DFT results

trigonal germanium telluride (space group P3m1, trigonal), freestanding sheet, 1-layer-thick film by vdW-DF-C09 (remark: doubtful) -> ionization potential 5.33 eV
Sn4GeSe10 (space group C2/m), sheet, 2 layers by HSE06+D3 -> ionization potential 6.43 eV
tetragonal ScZrTaO$_6$ (space group P4$_2$nm, tetragonal), (100) face, t$_{film}$ = 4.8 Å by WC -> ionization potential 7.52 eV
tetragonal Cs$_2$PdH$_4$ (space group P4$_2$/mnm, tetragonal), (100) face, t$_{film}$ = 6.1 Å by PBEsol -> ionization potential 4.15 eV
trigonal ordered Rb$_{0.5}$K$_{2.5}$P (space group P3m1, trigonal), (11$\bar{2}$0) face, t$_{film}$ = 14.1 Å by PBEsol -> ionization potential 2.26 eV
orthorhombic Ba$_2$MgBi$_2$ (space group Cmc2$_1$, orthorhombic), (110) face, t$_{film}$ = 4.8 Å by LDA -> ionization potential 2.90 eV
trigonal ordered Mg$_{0.5}$Cd$_{0.25}$Hg$_{0.25}$Se (space group P3m1, trigonal), (11$\bar{2}$0) face, t$_{film}$ = 6.4 Å by LDA -> ionization potential 6.02 eV
monoclinic Ge$_2$PtS$_2$Te$_2$ (space group C2/m, monoclinic), freestanding sheet, 3 monolayers by rVV10 -> ionization potential 5.74 eV
orthorhombic Ca$_2$MgSbBi (space group Cmc2$_1$, orthorhombic), (100) face, t$_{film}$ = 9.4 Å by optB88-vdW -> ionization potential 3.66 eV
ordered Sb$_2$Se$_{1.5}$Te$_{1.5}$, freestanding sheet by PBE0@PBE (remark: doubtful) -> ionization potential 5.73 eV
monoclinic ordered Mg$_{0.4}$Cd$_{0.4}$Hg$_{0.2}$S (space group Cm, monoclinic), (010) face, t$_{film}$ = 6.1 Å by PBEsol -> ionization potential 5.99 eV
post-perovskite calcium stannate, (110) face, t$_{film}$ = 12.0 Å by HSE06 -> ionization potential 6.60 eV [experimental value: CaSnO3 (Pnma): ionisation energy = 8.305 eV (film, 12 nm, in situ UPS)]